β-WP2 | DFT-r2SCAN | length of lattice vector a 3.184 Å | b lattice parameter 11.17 Å | unit-cell edge length c 4.990 Å | density 9.200 g/cc | mean nearest-neighbour distance 2.267 Å | min. internuclear distance 2.158 Å [measured: a = 3.165, c = 4.973 Å (beta, orthorhombic, Cmc21 setting, on the paper's own axes), density = 9.17 g/cm³ (MoP2 type)]
orthorhombic CuGeO3 (Pmma, #51), Ni_Ge center, 1 out of 6 | r²SCAN+rVV10 (remark: not the ground state; doubtful) | substitution energy E_sub 3.48 eV
NpB2 (P6/mmm), neutral H interstitial, 24-atom cell, B-rich | DFT-PBEsol | formation enthalpy 0.53 eV
Ga5AlN4As2 (Cm, #8), V_As^{0} center (next to 2 Al and 2 Ga), 36-atom simulation cell | AM05 (remark: doubtful) | total spin moment ms of the cell 0.216 μ_B | maximum local spin moment 0.011 μ_B
SnI2 (C2/m, #12) | rVV10 | calculated largest gap near EF 1.534 eV | calculated energy gap between occupied and unoccupied states 1.534 eV [measured: band gap = 2.4 eV]
ordered InP0.5As0.5 (Cm, #8), Se_P center (site 1 of 4), 1 out of 8 | DFT-r2SCAN | substitution energy E_sub 0.19 eV
Fe6GaSi (P4/mmm, #123) | PBEsol+DMFT | maximum long-time d-shell magnetic moment in the paramagnetic phase 2.369 μ_B | maximum equal-time d-shell moment 2.634 μ_B
SrLa5Au6 (Cmmm), (100) surface, 7.9 Å film | HISS (remark: doubtful: it includes the strain energy of another functional's geometry) | γ_surf 0.75 J m-2